Simulation summary

When GaYN2 (#187) is calculated with PBEsol, the bulk modulus is 140 GPa. When HfSnSi2O8 (I-4m2) (-3.6% biaxial strain in the (001) plane) is calculated with PBE (remark: without LO-TO splitting), the top optical phonon is 1030 cm-1. We ran PBE on Fe7Co6Ni (P2/m) (-0.5% biaxial strain in the (001) plane) and found that its lattice constant a is 6.311 Å, its lattice constant b is 2.855 Å, its lattice constant c is 9.023 Å, its density is 8.296 g/cm³, its mean distance to the nearest neighbour is 2.456 Å and its shortest distance from Co to its first shell of neighbours is 2.452 Å. When hexagonal WO3 (P6/mmm) is calculated with PET-OMAD-S (machine-learned potential), the shear modulus (Hill average) is 111.2 GPa, the Young's modulus (Hill average) is 275.7 GPa, the energy relative to the P-421m structure is 23.93 meV/atom, the Poisson's ratio (Hill average) is 0.240, the longitudinal speed of sound in a polycrystal is 7.128 km/s and the transverse speed of sound in a polycrystal is 4.169 km/s. When Ta3V2N5 (Amm2) is calculated with MACE-MPA-0 (machine-learned potential), the lowest optical phonon at the zone centre (negative if imaginary) is 56.19 cm⁻¹. We ran MACE-MPA-0+D3(BJ) (machine-learned potential) on CdMg2As2 (#164) (remark: without LO-TO splitting) and found that its top optical phonon is 275 cm-1. We ran PET-MAD-S 1.6 (machine-learned potential) on K5AgS3 (#189) (remark: without LO-TO splitting) and found that its top optical phonon is 257 cm-1. We ran PBEsol on NiRu (Pmm2) (on the lattice of NiFe) and found that its density of states within about 0.2 eV of the Fermi level is 1.129 states/eV per atom. We ran GFN1-xTB (tight binding) on SnGe (#166) and found that its elastic constant C44 is 19.03 GPa. When Ru2AsS (Pmm2) is calculated with LDA, the energy of formation is -0.1 eV/atom. When trigonal Se (+1.6% (0001) biaxial strain, out-of-plane dimension fixed) is calculated with PBEsol+D3 (remark: without LO-TO splitting), the top optical phonon is 199 cm-1. In experiments on unstrained Se (trigonal, P3121), the highest zone-centre phonon is 237 cm⁻¹ (A1 Raman). When TiTaNbN3 (#107) is calculated with PBEsol, the energy of formation is -1.4 eV/atom. We ran PBEsol on K2PdBr3Cl (Amm2) and found that its volume is 32 Å³/atom. We ran PBE on Co2GeSi (P21) (-1.5% uniaxial strain along [001]) and found that its longest distance from Co to its first shell of neighbours is 2.863 Å and its mean transverse strain is 0.432 %. We ran PET-OMat-S (machine-learned potential) on Al8BGe5 (#166) and found that its energy of formation is 0.2 eV/atom. We ran LDA on HgZnS2 (#186) and found that its bulk modulus is 70 GPa. When Lu2Sc2Si3 (#187) is calculated with PET-OMAD-S (machine-learned potential), the elastic constant C44 is 17.16 GPa. We ran PET-MAD-S 1.6 (machine-learned potential) on Ru4GeSi3 (#146) (remark: without LO-TO splitting) and found that its top optical phonon is 400 cm-1. We ran PBEsol on rock salt ScS (biaxial ε_∥ = +1%, (001) plane) and found that its volume is 17 Å³/atom. As measured, unstrained ScS (Fm-3m) has a volume of 17.23 Å³/atom (diffraction). When Ge3Si (#186) (biaxial ε_∥ = -2.4%, (0001) plane) is calculated with GFN1-xTB (tight binding) (remark: without LO-TO splitting), the top optical phonon is 350 cm-1. We ran MACE-MPA-0 (machine-learned potential) on NaCuO (#139) (biaxial ε_∥ = -1%, (001) plane) and found that its volume is 16 Å³/atom. As measured, unstrained NaCuO (I4/mmm) has a volume of 15.27 Å³/atom (diffraction). We ran PBEsol on In3AlP3As (P3m1) (-0.75% uniaxial strain along [0001]) and found that its mean electron mass is 0.07 m_e. We ran PBEsol on Ca2HfNbO6 (#123) and found that its density of states within about 0.2 eV of the Fermi level is 0.226 states/eV per atom. When MgCdTe2 (#156) (at 2 gigapascals) is calculated with HSE06@PBE, the calculated smallest direct gap is 2.281 eV. When NaAlOSe (#25) (at the lattice parameters of AgAlOSe) is calculated with PBE+D3(BJ), the mean distance to the nearest neighbour is 2.243 Å and the mean distance from the Na site to its 4 nearest neighbours is 2.969 Å. When 4H-Ag (#194) (biaxial ε_∥ = +1.2%, (0001) plane) is calculated with vdW-DF-cx, the density of states within about 0.2 eV of the Fermi level is 0.270 states/eV per atom, the mean Fermi velocity is 13.80 10⁵ m/s and the mean in-plane stress, positive in tension is 2.267 GPa. When CuH4GaO4 (#10) is calculated with MACE-MPA-0 (machine-learned potential) (remark: doubtful: it includes the strain energy of another functional's geometry), the energy of formation is -1.1 eV/atom. We ran PBEsol on NiSe2 (#205) (biaxial ε_∥ = -3%, (111) plane) and found that its volume is 16 Å³/atom. As measured, unstrained NiSe2 (Pa-3) has a volume of 17.65 Å³/atom (diffraction). When Li3SbO4 (#139) is calculated with r²SCAN, the hole mass (harmonic mean over directions) is 1.276 m_e. When wurtzite ZnSe is calculated with LDA, the volume is 22 Å³/atom. Experimentally, it has a volume of 22.39 Å³/atom (diffraction). We ran r²SCAN on LaThRu6B4 (P6/mmm) (-1% biaxial strain in the (10-10) plane) and found that its lattice constant c is 6.048 Å, its density is 10.56 g/cm³, its mean distance to the nearest neighbour is 2.335 Å, its shortest distance from Ru to its first shell of neighbours is 2.196 Å, its longest distance from Ru to its first shell of neighbours is 2.206 Å and its strain normal to the (10-10) plane is 0.849 %. When TiMoN2 (#164) is calculated with PBE, the density is 7.204 g/cm³, the mean distance to the nearest neighbour is 2.150 Å, the lattice constant a is 5.725 Å, the lattice constant c is 5.582 Å and the mean distance from the Ti site to its 6 nearest neighbours is 2.152 Å.